First-principles data

Formula & Space group & Theory & Remark & Calculated band gap [eV] & experimental value \\
\hline
Pb2HgO2Cl2 & C2/m & HSE06+D3 & - & 3.1 & - \\
Na2CoIrS4 & C2/m & DFT-HSE06 & - & 1.6 & - \\
YGaGeO5 & C2/c & DFT-HSE06 & - & 5.0 & - \\
Zr3Tl2P2 & P-3m1 & r2SCAN+rVV10 & - & 0.0 & - \\
Na3LuBr6 & P21/c & DFT-HSE06 & - & 5.5 & - \\
Li2PbZnO4 & I-4m2 & r2SCAN+rVV10 & - & 1.0 & - \\
ScAlCO & P63mc & DFT-HSE06 & - & 2.2 & - \\
GeSi3O8 & P3221 & DFT-HSE06 & - & 7.0 & - \\
MnP-type PtGe & - & DFT-r2SCAN & - & 0.0 & band gap = 0 eV (B31, a metal, no gap) \\
InAsO4·H2O & P-1 & DD-r2SCANH with spin-orbit coupling & - & 6.2 & - \\
CoFe2AsTe5 & P-1 & DFT-HSE06 & - & 0.0 & - \\
Na5ICl4 & I4/m & DD-RSH-CAM with spin-orbit coupling & - & 7.4 & - \\
Cs2LaGaS4 & C2 & DFT-HSE06 & - & 3.5 & - \\
sylvanite AgAuTe4 & - & DFT-HSE06 & - & 0.0 & band gap = 0 eV (metallic, no gap) \\
Rh4Ge2SbP & Pm & DFT-r2SCAN & - & 0.0 & - \\
RbYO2 & R-3m & DFT-HSE06 & - & 5.2 & - \\
Rb3Cd2Cl2F5 & I4/mmm & DFT-r2SCAN & - & 4.2 & - \\
As4XeKrO6 & P1 & DFT-HSE06 & - & 5.6 & - \\
Ga2S3 & Cmc21 & DFT-HSE06 & - & 2.7 & Ga2S3 (monoclinic, Cc): band gap = 3.05 eV (single crystal, 300 K, thermoreflectance) \\
NaGaCl2 & Cmcm & DFT-HSE06 & - & 1.9 & - \\
rock-salt KCl & Fm-3m & DD-r2SCANH & - & 9.0 & band gap = 8.5 eV (NaCl type) \\
Tl3CdCl5 & I4/mcm & DFT-HSE06 & - & 3.5 & - \\
La6ThO10(O2) & C2/m & DFT-HSE06 & - & 5.3 & - \\
CdIn2Te2O10 & P42/mnm & HSE06+D3 & - & 2.4 & - \\
In(SO4)(OH) & Cc & DFT-HSE06 & - & 5.7 & - \\
PaAl4 & Imma & DFT-r2SCAN & - & 0.0 & - \\
Si2P2S & P42/mnm & DFT-r2SCAN & - & 1.2 & - \\
IrCu4Zn & Cmmm & DFT-PBE & - & 0.0 & - \\
BeGa2Br4 & P21 & DFT-HSE06 & - & 3.7 & - \\
SmAgSe2 & P-421m & DFT-HSE06 & 4f levels left out & 1.8 & - \\
NaNbF6 & R-3 & DFT-r2SCAN & - & 6.2 & - \\
LiSrF3 & Pm-3m & r2SCAN+rVV10 & - & 8.1 & - \\